First-principles data

Within HSE06, BaNbNO2 in P4mm is found to have a calculated energy gap of 2.9 eV. Experiment gives BaNbNO2 (alloy, Pm-3m) a band gap of 1.8 eV (optical absorption edge). Within HSE06, MgCoSb in F-43m (remark: without LO-TO splitting) is found to have a highest Γ-point phonon frequency of 266 cm⁻¹.